Computed values

Task: estimate the SCAN result for V13O16 (Fmm2) (remark: the magnetic order is undecided).
Answer: largest site-resolved magnetic moment 1.93 μB, saturation magnetic polarisation Js 0.24 T and abs((N_↑ − N_↓)/(N_↑ + N_↓)) at EF 9 %

Q: What does PBEsol give for B1 ThSe?
A: The incompressibility is 114 GPa.
As measured, it has a bulk modulus of 125 GPa (high-pressure X-ray diffraction).